DFT-r2SCAN run on CoMn4V3 (space group Im-3m) finished: volume = 12.9 Å³ per atom
derived from HSE06, and from the study of doping limits (r2SCAN+rVV10, against HSE06's band edges) run on CdHg3Te4 (space group P-43m) finished: span between the two doping limits = 1.15 eV
DFT-r2SCAN run on AlNi (space group P2_13), spin-unpolarized finished: volume = 12.0 Å³ per atom [expt.: AlNi (Pm-3m): volume 11.96 Å³/atom (diffraction)]
DFT-r2SCAN run on Gd16Si8O37 (space group P1), neutral Si vacancy, Si-rich finished: defect formation energy = 1.40 eV